Calculated properties

Crystal  Symmetry  Case  experiment  Theory  Atomic volume [Å3/atom]
selenium disulfide (SeS2)  C2, no. 5  +2% isotropic strain within the (010) plane  -  r2SCAN+rVV10  25.7
yttrium(III) chloride (YCl3)  C2/m, no. 12  -  volume = 31.05 Å³/atom (diffraction)  PBE+D3(BJ)  29.9
TeMoO6  P4mm, no. 99  -  -  PET-MAD-S 1.6 (machine-learned potential)  13.7
ordered SnS1.25Se0.75  P3m1, no. 156  -1.5% isotropic strain within the (0001) plane  -  DFT (LDA)  22.4